Computed values

Calculations on Ni5Cu2Au2 in Immm with PBEsol yield a lattice constant a of 3.602 Å, a lattice constant b of 7.729 Å, a lattice constant c of 7.819 Å, a density of 12.43 g/cm³, a mean distance to the nearest neighbour of 2.485 Å and a shortest distance from Ni to its first shell of neighbours of 2.461 Å.
With LMBJ, we obtain for Cs2Au2HfSe4 in C222 (on the lattice of Cs2Ag2HfSe4) a calculated band gap of 1.66 eV.
In the lab, unstrained CdSiO3 (P21/c) shows a band gap of 5.1 eV (powder, 10 K, synchrotron UV-VUV luminescence excitation edge). Calculations on CdSiO3 in P21/c (+2% uniaxial strain along [010], other dimensions held) with HSEsol yield a calculated band gap of 4.22 eV.
Calculations on tin (Sn) in Fm-3m with AM05 (remark: doubtful: the k-mesh, or the interpolation on it, may be too coarse) yield an energy relative to the I4/mmm structure of 13.09 meV/atom.
Experiment gives CrCl3 (R-3) a saturation moment per atom of 0.75 μB (rhombohedral low-temperature phase, in a saturating field, 2 K, magnetization). With r²SCAN+rVV10, we obtain for rhombohedral CrCl3 in R-3 a net magnetic moment of 0.75 μB per atom.
With MVS, we obtain for GaAl3P4 in Amm2 (remark: doubtful) a mean electron effective mass of 0.35 electron masses.
With HSE06, we obtain for Au2GaGe2 in Cmc21 (fixed Au2GaSn2 cell) a calculated band gap of 0.00 eV.
Calculations on Mn2Fe5Zn in I4/mmm with MACE-MPA-0 (machine-learned potential) yield an elastic constant C44 of 113.8 GPa, a Poisson's ratio (Hill average) of 0.294, a longitudinal speed of sound in a polycrystal of 5.366 km/s, a transverse speed of sound in a polycrystal of 2.897 km/s and an elastic Debye temperature of 425.7 K.
Calculations on MgMnPd6 in I4mm with PET-OMat-S (machine-learned potential) (remark: without LO-TO splitting) yield a highest zone-center phonon frequency of 247 cm⁻¹.
Calculations on AuZn2Ag in P4/mmm with PET-MAD-S 1.6 (machine-learned potential) yield a shear modulus (Hill average) of 22.01 GPa, a Young's modulus (Hill average) of 61.40 GPa, an elastic constant C11 of 101.1 GPa, an elastic constant C12 of 95.70 GPa, an elastic constant C13 of 93.23 GPa and an elastic constant C33 of 111.4 GPa.
When HgO (Pnma) is measured, the volume is 16.07 Å³/atom (diffraction). Calculations on montroydite (HgO) in Pnma with rev-vdW-DF2 yield a volume of 16.7 Å³ per atom.
Calculations on Ga4As3Sb in P-4m2 with GFN1-xTB (tight binding) yield a shear modulus (Hill average) of 23.61 GPa, a Young's modulus (Hill average) of 62.20 GPa, an elastic constant C11 of 87.24 GPa, an elastic constant C12 of 38.33 GPa, an elastic constant C13 of 44.42 GPa and an elastic constant C33 of 82.26 GPa.
With DD-PBE0, we obtain for C7H8Se in P21 a calculated band gap of 5.62 eV.
With PBEsol, we obtain for FeCo6Pt7 in C2/m a formation energy of -0.10 eV per atom.
Calculations on Sn3Si3C4Ge2 in P3m1 (pressurized to 3 GPa) with r²SCAN+rVV10 yield a density of states within about 0.4 eV of the Fermi level of 0.124 states/eV per atom.
With PBEsol, we obtain for Sr2HfSe4 in P21/m a hole mass (harmonic mean over directions) of 1.123 m_e.
Calculations on C7Br5N in Pc with HSE06+D3 (remark: doubtful) yield a mean electron effective mass of 3.74 electron masses.
With PET-OMat-S (machine-learned potential), we obtain for Sr2Au6Sn in C2/m a lowest optical phonon at the zone centre (negative if imaginary) of 39.59 cm⁻¹.
With r²SCAN, we obtain for Zr3TaSn2 in P-3m1 a bulk modulus of 126 GPa.
Calculations on Al6GaP4As3 in R3m (-0.8% isotropic strain within the (0001) plane) with r²SCAN yield a mean electron effective mass of 0.33 electron masses.
With r²SCAN, we obtain for CGe13Si2 in P3m1 (ε_biax = +2% in the (0001) plane, all other strains zero) a mean distance to the nearest neighbour of 2.382 Å, a shortest distance from C to its first shell of neighbours of 2.016 Å and a longest distance from C to its first shell of neighbours of 2.016 Å.
With PBEsol+D3(BJ), we obtain for Al3B3N3SbP2 in P31m (+1.5% isotropic strain within the (0001) plane) a median energy of the optical transitions of 5.174 eV, an energy relative to the unstrained cell of 6.504 meV/atom and a mean in-plane stress, positive in tension of 5.729 GPa.
With MACE-MPA-0 (machine-learned potential), we obtain for CrPt9Au2 in P4/mmm a formation energy of -0.05 eV per atom.
With PBEsol, we obtain for BaSrH2Br4 in P1 (P1 order with 58% unlike pairs) a volume of 27.3 Å³ per atom.
Calculations on Fe5Co2Pt in R3m with PBEsol yield a formation energy of 0.00 eV per atom.
Calculations on Ta5Nb3Mn4In4 in I4mm (pressurized to 7.5 GPa) with PBEsol yield a density of states within about 0.4 eV of the Fermi level of 0.696 states/eV per atom.
Calculations on Pt3Cu2 in R-3m with EAM (force field) yield an elastic constant C44 of 48.18 GPa, a Poisson's ratio (Hill average) of 0.365, a longitudinal speed of sound in a polycrystal of 3.848 km/s, a transverse speed of sound in a polycrystal of 1.774 km/s and an elastic Debye temperature of 248.6 K.
Calculations on Mg2Zn3SSe4 in R3m (ε_biax = +3% in the (10-10) plane, all other strains zero) with PBEsol yield a hole mass (harmonic mean over directions) of 0.333 m_e, an energy relative to the unstrained cell of 16.26 meV/atom and a mean in-plane stress, positive in tension of 3.641 GPa.
Calculations on Mg2Hf2Nb in I4/mmm with v2-sregTM yield a density of states within about 0.2 eV of the Fermi level of 0.678 states/eV per atom.
With MS2, we obtain for Zn3InGaSe6 in R3 a calculated band gap of 1.44 eV.
Measurements on unstrained Cu2ZnSiS4 (orthorhombic wurtz-stannite, Pmn21) find an optical gap of 3.25 eV (optical band edge). With HSE06, we obtain for stannite-type copper zinc silicon sulfide (+1.6% isotropic strain within the (110) plane) (remark: doubtful: the cell isn't fully relaxed) a calculated band gap of 2.44 eV.
Experiment gives La2CuO4 (Cmce) a volume of 13.58 Å³/atom (diffraction). With mBEEF, we obtain for T′-phase lanthanum cuprate a volume of 14.4 Å³ per atom.